First-principles data

ferroelectric lithium niobate, at 1.5 GPa; DFT (PBEsol); volume: 10.4 Å³ per atom [observed: LiNbO3 (R3c) at ambient pressure: volume 10.62 Å³/atom (293 K, diffraction)]